First-principles data

Al3P2As (P3m1) was studied in PBE, where its electron effective mass equals 0.33 m_e.
Within HSE06@PBE, Si2GeO6 (C222) is found to have a theoretical band gap of 6.66 eV.
Within LDA, La3Pb (Pm-3m) is found to have a bulk modulus of 48 GPa.
SbNbO4 (P21/c) (started as P21/c) was studied in PBEsol (remark: without LO-TO splitting), where its highest zone-center phonon equals 860 cm-1.
the scandium indium nitride Sc2InN3 (P-3m1) (+2% axial strain in the [0001] direction) was studied in r2SCAN, where its mean transverse strain equals -0.346 %.
Within EAM (force field), Ta4PtAl11 intermetallic (C222) (remark: doubtful: it relaxed to a cell whose proportions differ from the given one's by over 8%) is found to have a volume of 17.8 Å³/atom.
Within HSE06@PBE, a 2D sheet of MoSe2 (molybdenum diselenide) (under an in-plane biaxial strain of +0.5%) is found to have a theoretical smallest direct gap of 1.869 eV.
the magnesium zinc sulfide MgZn3S4 (Pmc2_1) was studied in PBE+D4 (remark: doubtful: it includes the strain energy of another functional's geometry), where its formation energy equals -1.07 eV/atom.
the cobalt nickel silicide CoNiSi (F-43m) (in the unit cell of PtNiSi) was studied in LDA, where its density of states within about 0.2 eV of the Fermi level equals 1.737 states/eV per atom, its mean Fermi velocity equals 1.820 10⁵ m/s, its spin polarisation near the Fermi level equals -64.27 % and its largest spin moment on one atom equals 1.157 μB.
InGa2P2As (P3m1) (under an applied pressure of 6 GPa) was studied in GFN1-xTB (tight binding), where its volume equals 22.0 Å³/atom.
Within PBEsol, rhombohedral Sb (R-3m) (at 1 GPa) is found to have a volume of 29.2 Å³/atom. Experimentally, Sb (R-3m) at ambient pressure has a volume of 30.14 Å³/atom (diffraction).
the hafnium zirconium molybdenum oxide HfZrMo2O8 (C222) was studied in PBE (remark: doubtful: it includes the strain energy of another functional's geometry), where its formation energy equals -2.56 eV/atom.
Within PW91, cubic perovskite SrNbO3 (Pm-3m) is found to have a density of states within about 0.2 eV of the Fermi level of 0.250 states/eV per atom.
CaCo2ZrO6 (P4/mmm) was studied in PBEsol, where its density equals 5.882 g/cm³, its mean distance to the nearest neighbour equals 1.967 Å, its lattice constant a equals 3.605 Å, its lattice constant c equals 7.499 Å and its mean distance from the Ca site to its 20 nearest neighbours equals 2.909 Å.
TiCo intermetallic (Pm-3m) (biaxial ε∥ = -1.5%, (001) plane) was studied in PET-OMat-S (machine-learned potential), where its volume equals 13.1 Å³/atom.
PtSiCSn (P3m1) was studied in r2SCAN, where its formation energy equals 0.09 eV/atom.
A 2D sheet of C (carbon) (uniaxial strain of +1.5% parallel to the shortest primitive vector) was studied in PBE, where its energy relative to the unstrained cell equals 5.306 meV/atom and its uniaxial stress, positive in tension equals 4.976 N/m.
Pd2FeNiO4 (C2/m) was studied in PBE, where its mean distance from the Fe site to its 6 nearest neighbours equals 1.925 Å.
Within r2SCAN+D3(BJ), the lithium magnesium hydride LiMgH2 (P4/mmm) (under an applied pressure of 10 GPa) is found to have a bulk modulus of 69 GPa.
Within LDA, the zirconium niobium carbide ZrNbC2 (R-3m) is found to have a density of states within about 0.2 eV of the Fermi level of 0.322 states/eV per atom and a mean Fermi velocity of 6.206 10⁵ m/s.
the indium aluminum nitride In2AlN3 (P-3m1) was studied in PBE, where its volume equals 11.5 Å³/atom.
Within PBE, VTi3O8 (C222) (on the lattice of NbTi3O8) is found to have a magnetic moment of 0.08 μB/atom.
the zirconium titanium silicide ZrTiSi2 (Pmmm) (under an applied pressure of 8 GPa) was studied in r2SCAN (remark: doubtful: the k-mesh, or the interpolation on it, may be too coarse), where its density of states within about 0.2 eV of the Fermi level equals 0.434 states/eV per atom and its mean Fermi velocity equals 5.662 10⁵ m/s.
the barium titanium tantalum oxide Ba2TiTaO6 (P4/mmm) (-2.25% (001) biaxial strain, out-of-plane dimension fixed) was studied in PBE (remark: doubtful), where its energy relative to the unstrained cell equals 19.91 meV/atom.